Q: What does BLYP give for EuGa2Se4 (space group Fddd, orthorhombic)?
A: The heat of formation is -1.05 eV/atom.

Task: estimate the G0W0@PBE result for Li2In2GeSe6 (space group Cc) (on the r2SCAN+rVV10 structure).
Answer: computed minimum direct band gap 2.48 eV
In experiments on Li2In2GeSe6 (Cc), the optical gap is 2.3 eV (at an unstated temperature).

Task: estimate the PBE0 result for B2HfO5 (space group P2_1/c, monoclinic).
Answer: rigidity modulus μ of the isotropic aggregate 148 GPa, orientation-averaged Young's modulus 368 GPa, Poisson's ratio (polycrystalline average) 0.245, c11 422 GPa, c12 147 GPa and c13 110 GPa

Q: What does rev-vdW-DF2 give for Bi-I?
A: The c33 is 36.9 GPa, the c44 is 14.2 GPa and the c66 is 25.6 GPa.
Experiment gives it a C33 of 38.2 GPa (single crystal, 298 K, adiabatic), a C44 of 10.8 GPa (single crystal) and a C66 of 17.65 GPa (trigonal, single crystal).

Task: estimate the G0W0@r2SCAN result for Al14Ca12O33 (space group I-4, tetragonal) (geometry optimized with r2SCAN).
Answer: computed energy band gap 4.01 eV
As measured, Al14Ca12O33 (C12A7 cage structure, I-43d) has an optical gap of 5.0 eV (approximate value).

Q: What does PET-OMat (a learned potential that was trained on PBE), at its own relaxed structure and not DFT's give for cuprostibite (Cu2Sb)?
A: The heat of formation is 0.01 eV/atom.
Experiment gives it a formation enthalpy of -12 kJ/mol (thermochemical compilation).

Q: What does BEEF-vdW give for rutile-type F2Mn?
A: The Mn spin moment is 4.24 μB.
Measurements on F2Mn (P42/mnm) find an ordered moment of 5 μB (rutile, for Mn).

Task: estimate the vdW-DF2 result for LiN3 (space group C2/m).
Answer: computed minimum direct band gap 4.03 eV

Q: What does B3LYP give for B6Ca10Ge16O51 (space group Pba2, orthorhombic)?
A: The computed minimum direct band gap is 5.10 eV.

Q: What does DFT (PBEsol) give for rutile-type F2Zn?
A: The c33 is 198 GPa, the c44 is 34.5 GPa and the c66 is 81.3 GPa.
Experiment gives it a C33 of 192.2 GPa, a C44 of 39.5 GPa and a C66 of 80.7 GPa.

Q: What does r2SCAN0 give for NaCl-type LaS (remark: the same as without the splitting, since it is a metal in r²SCAN0)?
A: The top Γ-point phonon frequency ν_max with the long-range dipole-dipole (LO-TO) correction is 267 1/cm.

Q: What does B3LYP give for tetragonal Ni3P?
A: The heat of formation is -0.35 eV/atom.
Experiment gives Ni3P (I-4) a formation enthalpy of -220 kJ/mol, or -0.57 eV/atom.

Q: What does B3LYP give for SrAl2O4 (space group P21) (on the r2SCAN structure)?
A: The computed minimum direct band gap is 6.43 eV.
When it is measured, the band gap is 6.5 eV.

Task: estimate the revPBE result for Cu6Sn5 (space group C2/c, monoclinic).
Answer: rigidity modulus μ of the isotropic aggregate 32.8 GPa, orientation-averaged Young's modulus 85.8 GPa, Poisson's ratio (polycrystalline average) 0.307, c11 127 GPa, c12 51.4 GPa and c13 48.8 GPa
Experiment gives Cu6Sn5 (C2/c) a shear modulus of 32.68 GPa (293 K, from Young's modulus and Poisson's ratio measured in compression), a Young's modulus of 112.3 GPa (η, monoclinic) and a Poisson's ratio of 0.31 (ultrasonic pulse-echo).

Task: estimate the LAK result for BaMn2P2 (space group I4/mmm, tetragonal) (remark: in its own antiferromagnetic order).
Answer: net spin moment 0.00 Bohr magnetons per atom

Q: What does MS2 give for B3CsGeO7 (space group Pna2_1, orthorhombic)?
A: The lattice parameter a is 9.602 Å, the length of lattice vector b is 9.885 Å and the unit-cell parameter c is 6.999 Å.
Experiment gives it a = 9.542, b = 9.823, c = 7.009 Å (293 K, diffraction, on the paper's own axes).

Q: What does vdW-DF3-opt2 give for L21 Pd2SnTi?
A: The lattice parameter a is 6.418 Å.
When Pd2SnTi (Fm-3m) is measured, a = 6.335 Å (cubic MnCu2Al-type full Heusler, 300 K, powder XRD).

Q: What does r2SCANh give for BiCuOSe (space group P4/nmm, tetragonal)?
A: The atomic volume is 17.2 Å³/atom.

Q: What does r2SCAN0 give for RbH2PO4 (space group I-42d)?
A: The computed energy band gap is 8.45 eV.

Q: What does DFT-LDA give for α-As2BaZn2?
A: The lattice parameter a is 9.759 Å, the length of lattice vector b is 4.163 Å and the unit-cell parameter c is 10.656 Å.
When As2BaZn2 (Pnma) is measured, a = 10.01, b = 4.246, c = 10.91 Å (diffraction, on the paper's own axes).

Q: What does SCAN give for Ba2SmInSe5 (space group Cmc21)?
A: The atomic volume is 30.6 Å³/atom.
Measurements on Ba2SmInSe5 (Cmc21) find a volume of 29.67 Å³/atom (153 K, diffraction).

Task: estimate the optB88-vdW result for NbF5 (space group C2/m).
Answer: lattice parameter a 9.511 Å, length of lattice vector b 14.365 Å, unit-cell parameter c 4.988 Å and unit-cell angle β 98.01 degrees
As measured, it has a = 9.486, b = 14.297, c = 4.989 Å (single crystal, 100 K, single-crystal XRD, on the paper's own axes).

Q: What does HSEsol give for rutile GeO2?
A: The heat of formation is -1.82 eV/atom.
In the lab, GeO2 (P42/mnm) shows a formation enthalpy of -580.1 kJ/mol (298.15 K).

Q: What does B3LYP give for CaMgSi (space group Pnma, orthorhombic)?
A: The lattice parameter a is 7.518 Å, the length of lattice vector b is 4.440 Å and the unit-cell parameter c is 8.330 Å.
Measurements on it find a = 7.476, b = 4.426, c = 8.301 Å (powder XRD, on the paper's own axes).

Task: estimate the MS2 result for I2Mo (space group Cmce, orthorhombic).
Answer: net spin moment 0.00 Bohr magnetons per atom

Task: estimate the r2SCANh result for B3Cd4GdO10 (space group Cm, monoclinic).
Answer: computed minimum direct band gap 3.59 eV

Q: What does r2SCANh give for t-Na3PS4?
A: The lattice parameter a is 6.921 Å and the unit-cell parameter c is 7.105 Å.
As measured, Na3PS4 (P-421c) has a = 6.952, c = 7.076 Å (tetragonal, diffraction).

Task: estimate the r2SCANh result for Li2EuGeS4 (space group I-42m) (remark: in its own antiferromagnetic order).
Answer: net spin moment 0.00 Bohr magnetons per atom

Q: What does LAK give for MnO4W (space group P2/c, monoclinic)?
A: The lattice parameter a is 4.825 Å, the length of lattice vector b is 5.817 Å, the unit-cell parameter c is 5.016 Å and the unit-cell angle β is 90.88 degrees.
In experiments on it, a = 4.83, b = 5.76, c = 4.994 Å (X-ray diffraction, on the paper's own axes).

Q: What does vdW-DF3-opt2 give for LiYF4 (space group I41/a)?
A: The heat of formation is -3.94 eV/atom.

Task: estimate the AM05 result for Rh3Ti (space group Pm-3m, cubic).
Answer: lattice parameter a 3.794 Å
Experimentally, it has a = 3.821 Å (AuCu3 type).

Q: What does PBE0 give for hexagonal Mn5Si3 (space group P6_3/mcm, hexagonal)?
A: The heat of formation is -0.13 eV/atom.
Experiment gives Mn5Si3 (P63/mcm) a formation enthalpy of -231 kJ/mol (298 K).